Tb8CrTe13Cl (Cmc21): calculated and measured properties

Volume: calculated: DFT (r2SCAN) 28.86 Å³/atom; r2SCAN+rVV10 28.38 Å³/atom | measured: 28.20 Å³/atom (153 K, diffraction)